| compound | space group | system | functional | remark | result | measured |
|---|---|---|---|---|---|---|
| TeSe3 | P4/mmm | - | MACE-MPA-0 (machine-learned potential) | - | energy relative to the Cmmm order 40.82 meV/atom | - |
| orthorhombic intermetallic CaLi2 | No. 74 | - | PBEsol | - | density of states within about 0.2 eV of the Fermi level 0.689 states/eV per atom | - |
| orthorhombic lead hafnium titanium oxide (Pb2HfTiO6) | No. 25 | +1% equibiaxial strain in (001) | PBEsol | - | calculated band gap 2.32 eV | - |
| AlBiFe2O6 | R3 | - | r2SCAN | doubtful: it includes the strain energy of another functional's geometry | formation energy -1.92 eV per atom | - |
| monoclinic cadmium tin iodide (CdSnI4) | No. 12 | - | rev-vdW-DF2 | - | density 5.316 g/cm³; mean distance to the nearest neighbour 3.058 Å; lattice constant a 14.09 Å; lattice constant b 4.353 Å; lattice constant c 7.651 Å; β of the conventional cell 100.5 ° | - |
| tetragonal Ba2H3Hf2N3 | No. 115 | - | PBE | - | volume 15.2 Å³ per atom | - |
| monoclinic Cd4SSeTe2 | No. 6 | - | HSE06 | - | calculated band gap 1.03 eV | - |
| KSe3Cl | R3m | - | LDA | doubtful | hole mass (harmonic mean over directions) 1.624 m_e | - |
| Ta2O5 | Pmmn | +1.5% uniaxial strain along [001] | PBE | - | mean electron effective mass 0.47 electron masses | - |
| rhombohedral NaLuS2 (sodium lutetium sulfide) | No. 166 | +1.5% strain applied along the [1-100] axis | r2SCAN | - | mean transverse strain -0.329 % | - |
| trigonal intermetallic Au3AgIn | No. 156 | - | LAK | doubtful: it includes the strain energy of another functional's geometry | formation energy 0.03 eV per atom | - |
| ZnCdIn4O8 | F-43m | - | BLYP | - | formation energy -1.53 eV per atom | - |
| MoSn3S7Te | R3m | - | SevenNet-0 (machine-learned potential) | without LO-TO splitting | highest zone-center phonon frequency 291 cm⁻¹ | - |
| hexagonal Cl2INa3 | No. 187 | - | r2SCAN | - | calculated band gap 3.31 eV | - |
| orthorhombic intermetallic Ag6GaBi | No. 25 | -0.75% equibiaxial strain in (001) | SevenNet-0 (machine-learned potential) | - | volume 19.9 Å³ per atom | - |
| bcc caesium | - | (111)-plane biaxial strain: +3%, cell clamped out of plane | r2SCAN | - | density of states within about 0.2 eV of the Fermi level 1.163 states/eV per atom; mean Fermi velocity 6.037 10⁵ m/s | - |
| rhombohedral manganese zinc telluride (MnZnTe2) | No. 160 | - | PET-OMat-S (machine-learned potential) | not the ground state | formation energy -0.29 eV per atom | - |
| SnSiGe2O8 | P-1 | -0.5% biaxial strain in the (001) plane | r2SCAN | - | mean electron effective mass 0.29 electron masses | - |
| orthorhombic intermetallic MgCuZn | No. 74 | -0.8% equibiaxial strain in (001) | PBEsol | - | volume 14.6 Å³ per atom | - |
| trigonal CN2Ti3 | No. 164 | +0.5% equibiaxial strain in (0001) | GFN1-xTB (tight binding) | - | volume 9.5 Å³ per atom | - |
| rhombohedral Al2PSb | No. 160 | +1% equibiaxial strain in (0001) | LDA | - | volume 24.3 Å³ per atom | - |
| triclinic GeKLi3O4 | No. 2 | -1.5% equibiaxial strain in (001) | PBE+D3 | doubtful: it includes the strain energy of another functional's geometry | energy relative to the unstrained cell -9.840 meV/atom | - |
| SnSi5C6 | P3m1 | +2.4% biaxial strain in the (0001) plane | PBE+D3 | doubtful: it includes the strain energy of another functional's geometry | energy relative to the unstrained cell 22.37 meV/atom | - |
| Ba2SbVO6 | Pm | - | PBE | - | density of states at the Fermi level 0.192 states/eV per atom; spin polarisation near the Fermi level 74.99 %; largest spin moment on one atom 0.572 μB | - |
| monoclinic CGe2Si2Sn | No. 8 | +2.4% equibiaxial strain in (001) | PBE | - | volume 19.9 Å³ per atom | - |
| orthorhombic lutetium manganese iron oxide (LuMn3Fe4O12) | No. 71 | - | PBE+U | - | formation energy -2.06 eV per atom | - |
| rhombohedral SrGeO3 (strontium metagermanate) | No. 155 | at p = 15 GPa | MACE-MPA-0 (machine-learned potential) | - | volume 12.0 Å³ per atom | SrGeO3 (C2/c) at ambient pressure: volume = 15.91 Å³/atom (293 K, diffraction) |
| WMo2S6 | - | sheet, +2.4% biaxial strain in its plane | GFN1-xTB (tight binding) | - | mean electron effective mass 0.46 electron masses | - |
| Bi2GeSe2Te2 | - | isolated sheet, εyy = +2%, other strain components zero, y in-plane and ⊥ shortest lattice vector | PW91 | doubtful | work function 4.61 eV | - |
| monoclinic Ge3O8Ti | No. 10 | - | PBEsol | - | volume 9.7 Å³ per atom | - |
| wurtzite gallium monoarsenide | No. 186 | - | GFN1-xTB (tight binding) | - | shear modulus (Hill average) 29.97 GPa; Young's modulus (Hill average) 76.21 GPa; elastic constant C11 98.91 GPa; elastic constant C12 38.05 GPa; elastic constant C13 27.23 GPa; elastic constant C33 117.2 GPa | GaAs (F-43m): Young's modulus = 116 GPa; GaAs (phase not stated): shear modulus = 46.6 GPa (isotropic average) |
| monoclinic magnesium copper titanium oxide (MgCu2TiO4) | No. 12 | +2% equibiaxial strain in (100) | LDA | - | calculated smallest direct gap 0.915 eV | - |